MgIn2S4 in Fd-3m, (100) surface by r2SCAN+rVV10 -> γ_surf 0.6 J/m²
orthorhombic barium palladium arsenide BaPdAs2 in No. 63 by DFT (r2SCAN) -> bulk modulus B 71 GPa
hexagonal Ba-Sr-Bi compound Ba2Sr3Bi3 in No. 193 by DFT (r2SCAN) -> average volume per atom 42 Å³ per atom
alpha-P4S4 in No. 15 by r2SCAN+D4 -> net magnetic moment μ 0.0 μ_B/atom
tetragonal calcium ruthenium silicide CaRu2Si2 in No. 139 by DFT (r2SCAN) -> average volume per atom 17 Å³ per atom
monoclinic zinc indium telluride Zn3In2Te6 in No. 5, (130) surface by r2SCAN+rVV10 -> γ_surf 0.5 J/m²
triclinic yttrium tungsten nitride YWN2 in No. 2 by r2SCAN+rVV10 -> E_f -1.1 eV atom⁻¹
tetragonal BPSi2 in No. 122 by r2SCANh -> E_f -0.2 eV atom⁻¹
tetragonal ordered Cd0.5Zn0.5Te in No. 122 by DFT (r2SCAN) -> a-axis lattice thermal conductivity at 300 K (r2SCAN, phonon BTE) 5.66 W/m·K, component of the lattice thermal conductivity tensor along b at 300 K (DFT-r2SCAN, BTE) 5.66 W/m·K, r2SCAN BTE lattice thermal conductivity along c at 300 K 5.20 W/m·K, cutoff MFP giving half of the total lattice thermal conductivity at 300 K by the BTE with the r2SCAN meta-GGA 150.5 nm, lattice contribution to the thermal conductivity at 300 K (directional average, single isotope per element, r2SCAN + BTE) 5.59 W/m·K, four-phonon scattering fraction for heat-carrying modes at 300 K from the Boltzmann transport equation with r2SCAN 18.3 %; vs observed: Cd0.5Zn0.5Te (alloy, F-43m): thermal conductivity = 2.473 W/(m K) (295 K, photopyroelectric diffusivity and effusivity)
tetragonal Ta-Tc compound Ta8Tc in No. 139 by r2SCAN+rVV10 -> ratio of the two largest principal plasma energies (smaller/larger) 0.70, flat-surface solar absorptance 35 %, visible light transmission (VLT) at 10 nm film thickness 25 %, quasi-static Q_LSPR (−ε_1/ε_2) at 1550 nm 2.11, 1550 nm reflectivity 92 %, ΔR between polarizations at 1550 nm 3 points
orthorhombic Sc-Al compound Sc2Al3 in No. 43 by DFT (r2SCAN) -> minimum over directions of the phonon-limited resistivity ρ at 300 K (r2SCAN, with SOC correction if any) 34.44 μΩ-cm
rhombohedral potassium gadolinium sulfide KGdS2 in No. 166, temperature: 300 by Boltzmann equation in the hybrid HSE06 (remark: without scattering by spins) -> average lattice thermal conductivity at 300 K from the Boltzmann transport equation (HSE06) 3.92 W/m·K, phonon thermal conductivity κ_ph in the direction where it is lowest, from the Boltzmann equation with HSE06 at 300 K 2.06 W/m·K, max-to-min anisotropy ratio of the phonon thermal conductivity at 300 K from HSE06 BTE calculations 2.36